formula	space group	case	theory	result	experimental value
Ga2AlP2Sb	P3m1	-	GGA-PBE	theoretical density 4.061 g/cm³; mean nearest-neighbor separation 2.430 Å; unit-cell edge length a 4.065 Å; lattice parameter c 10.00 Å; mean distance between the antimony site and the 4 closest atoms 2.610 Å	-
CsO (cesium peroxide)	F-43m	at 1 GPa	GGA-PBE	theoretical density 3.666 g/cm³; mean nearest-neighbor separation 2.798 Å; closest interatomic contact involving cesium 2.798 Å	CsO (orthorhombic, Immm) at ambient pressure: density = 4.7 g/cm³
Pb2SrBaO6	P4/mmm	-	r²SCAN	theoretical density 7.858 g/cm³; mean nearest-neighbor separation 2.302 Å; unit-cell edge length a 4.268 Å; lattice parameter c 8.533 Å; mean distance between the lead site and the 6 closest atoms 2.134 Å	-
GaInS2	I222	-	GGA-PBEsol	theoretical density 4.682 g/cm³; mean nearest-neighbor separation 2.542 Å; unit-cell edge length a 6.271 Å; lattice parameter b 7.477 Å; lattice parameter c 7.524 Å; mean distance between the sulfur site and the 2 closest atoms 2.401 Å	-
AlB2-type titanium diboride	P6/mmm	-	r²SCAN	theoretical density 4.504 g/cm³; mean nearest-neighbor separation 1.958 Å; unit-cell edge length a 3.028 Å; lattice parameter c 3.227 Å; mean distance between the titanium site and the 12 closest atoms 2.379 Å	density = 4.5 g/cm³ (whisker), a = 3.03, c = 3.23 Å
CdPb2S3	P-3m1	-	GGA-PBE	theoretical density 6.972 g/cm³; mean nearest-neighbor separation 2.898 Å; unit-cell edge length a 4.116 Å; lattice parameter c 20.23 Å; mean distance between the cadmium site and the 6 closest atoms 2.801 Å	-
Ga3InB2N6	P3m1	-	GGA-PBEsol	theoretical density 5.860 g/cm³; mean nearest-neighbor separation 1.776 Å; unit-cell edge length a 3.042 Å; lattice parameter c 15.20 Å; mean distance between the boron site and the 4 closest atoms 1.750 Å	-
Ni2TeSe	P-6m2	-	GGA-PBE	theoretical density 7.910 g/cm³; mean nearest-neighbor separation 2.570 Å; unit-cell edge length a 3.876 Å; lattice parameter c 5.227 Å; mean distance between the nickel site and the 8 closest atoms 2.597 Å	-
AsTe	P63/mmc	started as wurtzite	r²SCAN	theoretical density 5.339 g/cm³; mean nearest-neighbor separation 2.872 Å; unit-cell edge length a 4.975 Å; lattice parameter c 5.877 Å; closest interatomic contact involving tellurium 2.872 Å	-
Al2GaInP4	P-4m2	-	GGA-PBE	theoretical density 3.399 g/cm³; mean nearest-neighbor separation 2.411 Å; unit-cell edge length a 3.967 Å; lattice parameter c 11.25 Å; mean distance between the phosphorus site and the 4 closest atoms 2.433 Å	-
AuBi2Sb2	Aea2	-	GGA-PBEsol	theoretical density 10.38 g/cm³; mean nearest-neighbor separation 2.878 Å; unit-cell edge length a 6.590 Å; lattice parameter b 12.81 Å; lattice parameter c 6.508 Å; mean distance between the bismuth site and the 4 closest atoms 3.101 Å	-
MgPbSSe	R3m	-	GGA-PBE	theoretical density 5.034 g/cm³; mean nearest-neighbor separation 2.588 Å; unit-cell edge length a 4.173 Å; lattice parameter c 22.48 Å; mean distance between the magnesium site and the 4 closest atoms 2.572 Å	-
AlGa3N2Sb2	Cm	-	GGA-PBEsol	theoretical density 5.751 g/cm³; mean nearest-neighbor separation 2.122 Å; unit-cell edge length a 12.12 Å; lattice parameter b 3.644 Å; lattice parameter c 6.732 Å; ∠(a, c) of the conventional cell 99.61 °	-
Cu4AgPt	Pm	-	GGA-PBEsol	theoretical density 11.96 g/cm³; mean nearest-neighbor separation 2.544 Å; unit-cell edge length a 4.427 Å; lattice parameter b 2.735 Å; lattice parameter c 6.417 Å; ∠(a, c) of the conventional cell 95.23 °	-
In3Ag3Al2	P-6m2	-	GGA-PBE	theoretical density 7.052 g/cm³; mean nearest-neighbor separation 2.884 Å; unit-cell edge length a 6.630 Å; lattice parameter c 4.466 Å; mean distance between the aluminum site and the 12 closest atoms 3.101 Å	-
TiVC	R3m	-	GGA-PBE	theoretical density 5.072 g/cm³; mean nearest-neighbor separation 2.049 Å; unit-cell edge length a 3.013 Å; lattice parameter c 13.84 Å; mean distance between the vanadium site and the 3 closest atoms 2.016 Å	-